DFT results

PBE+D3(BJ) predicts that a sheet of NbSnSeS3 (Pm) (1 layer) has an average nearest-neighbor distance of 2.493 angstrom, a thickness between the outermost atoms of 3.088 angstrom, an a-axis lattice constant of 3.546 angstrom and a lattice constant b of 6.541 angstrom.

As measured, NiSb2 (Pnnm) has a = 5.182, b = 6.317, c = 3.84 Å (diffraction, on the paper's own axes). PBE predicts that NiSb2 (Pnnm) has an a-axis lattice constant of 5.228 angstrom, a lattice constant b of 6.375 angstrom and a lattice parameter c of 3.887 angstrom.

MACE-MPA-0 (machine-learned potential) gives a neutral Ga vacancy in CuGaO2 (Pna21) (32-atom cell, from the pure elements) an E_form of 2.93 eV.

HSE06@PBE predicts that the (11-20) surface of Zn3SSe2 (P3m1) (6.0 Å film) has an E_vac − E_VBM of 6.55 eV.

PBEsol gives a (001)-oriented Cr₂TiS₄ surface (C2/m, monoclinic) (10.6 Å film) a specific surface energy of 0.40 J m⁻².

vdW-DF gives a vanadium-on-Zr substitution in ZrCl₃ (P6₃/mcm, hexagonal) (1 in 6) (remark: doubtful: it includes the strain energy of another functional's geometry) a substitutional energy of 1.02 eV.

RPBE predicts that a (112̄0) slab of GeTe (about 13 Å thick, with Cd for the outermost Ge) has an E_vac − E_VBM of 4.57 eV.

r2SCAN+rVV10 gives Ca₄SnPbO₈ (P2/m, monoclinic) an average electron effective mass of 0.44 m₀.

PBE predicts that VPtNi (Imm2, orthorhombic) (remark: without LO-TO splitting) has a top zone-centre optical mode of 241 cm^-1.

PBE+D3(BJ) predicts that a P_S center (next to 3 Mo) in TaMoS₂Te₂ (P3m1, trigonal) (1 in 8) has a mean distance between the dopant and its 3 nearest neighbours of 2.418 angstrom.

TPSS gives a neutral V_Y center in AgYO₂ (P6₃/mmc, hexagonal) (32-atom cell) a total spin magnetic moment of the cell of 3 μB and a maximum local spin moment of 0.285 μB.

PBE gives TiNbGe₄ (F222, orthorhombic) a cell volume per atom of 16.3 Å³ per atom.

PBEsol predicts that a (010)-oriented Zn₂NCl surface (Pna2₁, orthorhombic) (10.9 Å film) has an average nearest-neighbor distance of 1.974 angstrom, a film thickness (nucleus to nucleus) of 9.551 angstrom and a shortest interatomic contact of 1.810 angstrom.

vdW-DF gives B2NP (R3m) a computed lowest direct bandgap of 1.714 eV.

PBEsol gives a (100)-oriented Ni₂MnGa surface (I4/mmm, tetragonal) (3.7 Å film) a work function of 4.39 eV.

PET-OMat-S (machine-learned potential) predicts that a (100)-oriented ordered Ga₀.₈Al₀.₂P₀.₈As₀.₂ surface (Imm2, orthorhombic) (3.9 Å film) has a specific surface energy of 0.57 J m⁻².